| crystal | space group | case | method | result | measured |
|---|---|---|---|---|---|
| L21 Cu2InLu | - | - | PET-OMAD-S (machine-learned potential) | shear modulus (Hill average) 36.72 GPa; Young's modulus (Hill average) 97.57 GPa; elastic constant C11 126.9 GPa; elastic constant C12 78.74 GPa; elastic constant C44 48.76 GPa; Poisson's ratio (Hill average) 0.328 | - |
| AlIn2N4Sc | Cmmm, #65 | - | LDA | bulk modulus 217 GPa | - |
| CuAu-ordered Ga0.5Al0.5As | P-4m2, #115 | ε = +1.6% along [001], all other strain components zero | PBEsol | mean distance to the nearest neighbour 2.467 Å; shortest distance from As to its first shell of neighbours 2.467 Å; longest distance from As to its first shell of neighbours 2.468 Å | - |
| BeS2Zn | R3m, #160 | - | PET-MAD-S 1.6 (machine-learned potential) | volume 17.0 Å³/atom | - |
| rock-salt ScSe | Fm-3m, #225 | +1.5% [110] uniaxial strain | SevenNet-l3i5 (machine-learned potential) | volume 20.6 Å³/atom | unstrained ScSe (Fm-3m): volume 20.09 Å³/atom (diffraction) |
| AlB2-type B2V | P6/mmm, #191 | - | PET-OMAD-S (machine-learned potential) | elastic constant C44 234.8 GPa; Poisson's ratio (Hill average) 0.176; longitudinal speed of sound in a polycrystal 10.65 km/s; transverse speed of sound in a polycrystal 6.683 km/s; elastic Debye temperature 1111 K | Debye temperature 810 K (calorimetric, low temperature, acoustic modes only convention, low-temperature heat capacity) |
| rhombohedral Sb | - | (0001) in-plane biaxial strain of +2% | PBEsol | lattice constant a 4.406 Å; lattice constant c 10.84 Å; density 6.658 g/cm³; mean distance to the nearest neighbour 2.950 Å; shortest distance from Sb to its first shell of neighbours 2.950 Å; longest distance from Sb to its first shell of neighbours 2.950 Å | unstrained Sb (hexagonal axes, R-3m): a = 4.296, c = 11.24 Å (x-ray diffraction); unstrained Sb (trigonal, R-3m): density 6.62 g/cm³ (293 K) |
| BeTe | F-43m, #216 | (001) in-plane biaxial strain of -1.6% | GFN1-xTB (tight binding) | energy relative to the unstrained cell 5.349 meV/atom; mean in-plane stress, positive in tension -2.551 GPa | - |